Q: What does PBE+D3(BJ) give for SeS (No. 1) (P1 order with 67% unlike pairs) (remark: doubtful)?
A: The theoretical E_g is 1.06 eV.

Task: estimate the SevenNet-0 (machine-learned potential) result for VNbO4 (No. 65) (-3.6% uniaxial strain along [100], other dimensions held).
Answer: ΔE vs. the undeformed cell 21.45 meV atom⁻¹ and applied uniaxial stress (σ > 0 for tension) -16.81 GPa

Task: estimate the WC result for MnFePd2 (No. 123) (remark: not the ground state).
Answer: magnetic moment per atom 1.89 μ_B/atom

Task: estimate the DFT (PBE) result for ZrSi5N8 (No. 82) (+1.5% biaxial strain in the (001) plane) (remark: doubtful).
Answer: harmonic average of the effective mass of holes over crystal directions 1.758 m₀

Task: estimate the DFT (PBE) result for ordered PtGe0.5Si0.5 (No. 6) (at 2 GPa).
Answer: electronic density of states near the Fermi level (within about 0.4 eV) 0.254 states/eV per atom

Task: estimate the DFT (PBEsol) result for W2MoO9 (No. 65) (+0.8% biaxial strain in the (001) plane).
Answer: mean atomic volume 15.2 Å³ per atom

Task: estimate the DFT (PBE) result for OsFe3B4 (Pm).
Answer: electronic density of states near the Fermi level (within about 0.2 eV) 0.717 states/eV per atom, spin polarization near E_F -57.68 % and maximum site-projected spin moment 1.656 μB

Q: What does DFT (PBE) give for HfWTi2Si4 (Pm) (remark: doubtful: it includes the strain energy of another functional's geometry)?
A: The enthalpy of formation is -0.56 eV atom⁻¹.

Q: What does DFT (PBE) give for Ga2Pb (No. 227)?
A: The electronic density of states near the Fermi level (within about 0.2 eV) is 0.445 states/eV per atom.

Task: estimate the r2SCAN meta-GGA result for LaHO2 (P21/m) (-3% biaxial strain in the (001) plane).
Answer: harmonic average of the effective mass of holes over crystal directions 3.066 m₀, ΔE vs. the undeformed cell 12.69 meV atom⁻¹ and average in-plane stress (σ_xx + σ_yy)/2 (tensile > 0) -4.987 GPa

Q: What does DFT (PBEsol) give for Ge3As4 (No. 227)?
A: The electronic density of states near the Fermi level (within about 0.4 eV) is 0.576 states/eV per atom.

Task: estimate the DFT-LDA result for PbSi5 (No. 156) (-1.2% uniaxial strain along [0001]).
Answer: electronic density of states near the Fermi level (within about 0.2 eV) 0.149 states/eV per atom

Q: What does DFT (PBEsol) give for Hf3WO8 (No. 47) (+2% biaxial strain in the (001) plane)?
A: The ΔE vs. the undeformed cell is 10.71 meV atom⁻¹ and the average in-plane stress (σ_xx + σ_yy)/2 (tensile > 0) is 8.015 GPa.

Q: What does MACE-MPA-0 (machine-learned potential) give for PdNiGe2 (No. 31) (-0.5% uniaxial strain along [001])?
A: The ΔE vs. the undeformed cell is 0.095 meV atom⁻¹ and the applied uniaxial stress (σ > 0 for tension) is -0.421 GPa.

Q: What does r2SCAN meta-GGA give for ordered Ge0.25Si0.75O2 (No. 143)?
A: The harmonic average of the effective mass of holes over crystal directions is 1.907 m₀.

Task: estimate the DFT (PBEsol) result for FeIr2Ni (No. 187).
Answer: mean atomic volume 12.5 Å³ per atom

Task: estimate the B3LYP result for zinc-blende SnC (F-43m).
Answer: theoretical direct gap E_g,dir 1.752 eV

Task: estimate the PBE0@PBE result for a two-dimensional (2D) nanosheet of GeS (-1.2% biaxial strain in its plane).
Answer: theoretical direct gap E_g,dir 3.067 eV

Task: estimate the PBE+U result for K3MgNi2F9 (No. 123).
Answer: mean atomic volume 13.4 Å³ per atom

Q: What does HSE06 hybrid DFT give for La2O2Te (No. 139) (+2% biaxial strain in the (001) plane, other dimensions held)?
A: The theoretical E_g is 2.76 eV.

As measured, unstrained BaTiO3 (Pm-3m) has a volume of 13.61 Å³/atom (diffraction).
Task: estimate the DFT (PBE) result for cubic BaTiO3 (No. 221) (+0.75% biaxial strain in the (110) plane).
Answer: mean atomic volume 13.2 Å³ per atom

Task: estimate the DFT-LDA result for Ba4Se3S (Pm-3m).
Answer: theoretical E_g 2.08 eV

Q: What does optB86b-vdW give for Sn2GeSi (P21/m)?
A: The theoretical E_g is 0.00 eV.

In the lab, SiC (P3m1) shows a volume of 10.33 Å³/atom (diffraction).
Q: What does MEAM (force field) give for 33R-SiC (R3m)?
A: The mean atomic volume is 10.4 Å³ per atom.